We ran MS-B86bl on ThOsH6 in R-3m (+1% biaxial strain in the (10-10) plane) and found that its theoretical minimum vertical band gap is 2.660 eV.
When Ga<sub>3</sub>AlPAs<sub>3</sub> in Pmm2, no. 25 is calculated with DFT (r2SCAN), the theoretical minimum vertical band gap is 1.526 eV.
We ran hybrid DFT (HSE06) on SnGe2Si3N8 in R-3m and found that its theoretical minimum vertical band gap is 3.445 eV.
When CsKAg<sub>2</sub>Te<sub>2</sub> in P-3m1, no. 164 is calculated with hybrid DFT (HSE06), the theoretical minimum vertical band gap is 1.339 eV.
We ran DD-r²SCANH on FrRb<sub>2</sub>Ag<sub>3</sub>Bi<sub>2</sub> in R-3m, no. 166 and found that its theoretical minimum vertical band gap is 1.993 eV.
When ordered GaTe<sub>0.5</sub>Se<sub>0.5</sub> in R3m, no. 160 (+3% biaxial strain in (0001), no Poisson relaxation) is calculated with HSE03, the theoretical minimum vertical band gap is 0.860 eV. Measurements on GaTe0.5Se0.5 (alloy, monoclinic, C2/m) find a band gap of 1.8 eV (nanostructure, photoluminescence).
When BaCa<sub>2</sub>Pb<sub>3</sub>S<sub>6</sub> in C2/m, no. 12 is calculated with hybrid DFT (HSE06), the theoretical minimum vertical band gap is 2.349 eV.
We ran DFT-PBEsol on RbCl<sub>2</sub> in I4/mmm, no. 139 and found that its theoretical minimum vertical band gap is 2.623 eV.
We ran HSE06+D3 on BaSeSO<sub>6</sub> in R3, no. 146 ((0001) plane strained biaxially by +1.6%) and found that its theoretical minimum vertical band gap is 5.529 eV, its strain-induced change in total energy is 1.297 meV atom⁻¹ and its ⟨σ<sub>∥</sub>⟩ (tension positive) is 0.927 GPa.
We ran DD-RSH-CAM+SOC on Mg<sub>2</sub>CdSe<sub>2</sub>Te in Cmc2<sub>1</sub>, no. 36 (-3% uniaxial deformation along [100]) and found that its theoretical minimum vertical band gap is 3.097 eV.
When ordered Ga<sub>0.2</sub>Sc<sub>0.8</sub>N in Imm2, no. 44 is calculated with M06-SX, the theoretical minimum vertical band gap is 4.103 eV.
When β-BeO ((110) plane strained biaxially by +4.5%) is calculated with DFT-PBEsol, the theoretical minimum vertical band gap is 6.241 eV. In experiments on unstrained BeO (wurtzite, P63mc), the band gap is 10.6 eV.
We ran DFT-PBEsol on AgCuCdSiTe<sub>4</sub> in I-4, no. 82 and found that its theoretical minimum vertical band gap is 0.268 eV.
We ran WC on Li<sub>2</sub>CaSi in F-43m, no. 216 and found that its theoretical minimum vertical band gap is 0.943 eV.
When Be2Zn3S3Se2 in R3m is calculated with hybrid DFT (HSE06), the theoretical minimum vertical band gap is 3.307 eV.
When tetragonal rutile SnO<sub>2</sub> (+3% biaxial strain in (100), no Poisson relaxation) is calculated with M08-SO, the theoretical minimum vertical band gap is 5.340 eV. When unstrained SnO2 (P42/mnm) is measured, the band gap is 3.6 eV (bulk).
We ran DD-RSH-CAM on In4S2Te3Se in P1 and found that its theoretical minimum vertical band gap is 2.141 eV.
When AlPS<sub>4</sub> in I-4, no. 82 ((001) plane strained biaxially by -1%) is calculated with M11, the theoretical minimum vertical band gap is 8.621 eV.
We ran hybrid DFT (HSE06) on BaSrCdAs<sub>2</sub> in Cmc2<sub>1</sub>, no. 36 and found that its theoretical minimum vertical band gap is 1.237 eV.
When Y<sub>2</sub>MoO<sub>6</sub> in I-42m, no. 121 (with the lattice vectors of Lu<sub>2</sub>MoO<sub>6</sub>) is calculated with B1WC, the theoretical minimum vertical band gap is 5.296 eV.
We ran HISS+SOC on Ga<sub>3</sub>AlBN<sub>5</sub> in R3m, no. 160 and found that its theoretical minimum vertical band gap is 4.840 eV and its direction-averaged hole mass m<sub>h</sub> (harmonic mean) is 0.598 m_0.
We ran BLYP on HgSnF<sub>6</sub> in R-3, no. 148 and found that its theoretical minimum vertical band gap is 2.544 eV.
When CsKS in F-43m, no. 216 is calculated with TASK, the theoretical minimum vertical band gap is 5.090 eV.
We ran hybrid DFT (HSE06) on BeMg3Te4 in Cm and found that its theoretical minimum vertical band gap is 3.114 eV.
We ran hybrid DFT (HSE06) on Ca<sub>3</sub>BeN<sub>2</sub>O in P4/mmm, no. 123 and found that its theoretical minimum vertical band gap is 2.365 eV and its direction-averaged hole mass m<sub>h</sub> (harmonic mean) is 0.724 m_0.
When BeCdO<sub>2</sub> in I-42d, no. 122 (uniaxial ε_[100] = +2%, ε<sub>⊥</sub> = 0) is calculated with DD-PBE0, the theoretical minimum vertical band gap is 3.211 eV.
When Ba<sub>2</sub>YTaO<sub>6</sub> in I4/m, no. 87 is calculated with mBJ, the theoretical minimum vertical band gap is 4.767 eV. In the lab, Ba2YTaO6 (Fm-3m) shows a band gap of 4.6 eV (powder, diffuse reflectance).
We ran DFT-PBEsol on Cs<sub>2</sub>SnHgBr<sub>6</sub> in R-3, no. 148 ((0001) plane strained biaxially by +3.6%) and found that its theoretical minimum vertical band gap is 1.044 eV.
We ran hybrid DFT (HSE06) on Au2InAlTe4 in I-4 (on the lattice of Ag2InAlTe4) and found that its theoretical minimum vertical band gap is 0.469 eV.
When ScIn2AlN4 in C2/m is calculated with hybrid DFT (HSE06), the theoretical minimum vertical band gap is 3.059 eV.
We ran r²SCAN+rVV10 on In<sub>2</sub>Al<sub>2</sub>SeTe<sub>3</sub> in P3m1, no. 156 and found that its theoretical minimum vertical band gap is 0.828 eV.
We ran DD-PBE0 on Al6N5P in P31m (+2.4% biaxial strain in the (0001) plane) and found that its theoretical minimum vertical band gap is 4.331 eV.